First-principles data

Within PET-OMat-S (machine-learned potential), YScNi2Ga10 [Pmmm] is found to have an E_form of -0.44 eV per atom.
Within DFT-PBEsol, NiAs-type CrTe [P63/mmc] (-2.4% biaxial strain in the (11-20) plane) is found to have a unit-cell parameter a of 3.974 Å, a c of 5.786 Å, a density ρ of 7.403 g/cc, a mean nearest-neighbour (NN) spacing of 2.713 Å, a minimum first-shell coordination distance d_min of Cr of 2.713 Å and a maximum distance from Cr to its first-shell neighbors of 2.893 Å. Measurements on unstrained CrTe (NiAs type, P63/mmc) find a = 3.981, c = 6.211 Å.
NaIO2F2 [Cmcm] was studied in DFT-PBEsol, where its unit-cell parameter a equals 7.105 Å, its length of lattice vector b equals 7.395 Å, its c equals 7.183 Å, its density ρ equals 3.870 g/cc and its mean nearest-neighbour (NN) spacing equals 1.976 Å. In experiments on it, a = 6.929 Å (on the paper's own axes).
SrCdDySbO6 [F-43m] was studied in SevenNet-0 (machine-learned potential), where its E_form equals -2.15 eV per atom.
Within PBE+D3(BJ), tungsten trisulfide (WS3) [P4/nmm] is found to have a unit-cell parameter a of 6.310 Å, a c of 5.704 Å, a density ρ of 4.095 g/cc, a mean nearest-neighbour (NN) spacing of 2.217 Å, a minimum first-shell coordination distance d_min of S of 2.124 Å and a maximum distance from S to its first-shell neighbors of 2.311 Å.
Within DFT-PBE, ordered Ti0.5Zr0.5Ge [P-6m2] is found to have a cell volume per atom of 18.3 Å³/atom.
Within DFT-PBEsol, Ru3Ni [Pmmm] is found to have a unit-cell parameter a of 2.642 Å, a length of lattice vector b of 3.706 Å, a c of 5.182 Å, a density ρ of 11.85 g/cc, a mean nearest-neighbour (NN) spacing of 2.551 Å and a minimum first-shell coordination distance d_min of Ru of 2.512 Å.
Within PET-OMat-S (machine-learned potential), HfSiS [P4/nmm] is found to have a bulk modulus B of 132 GPa.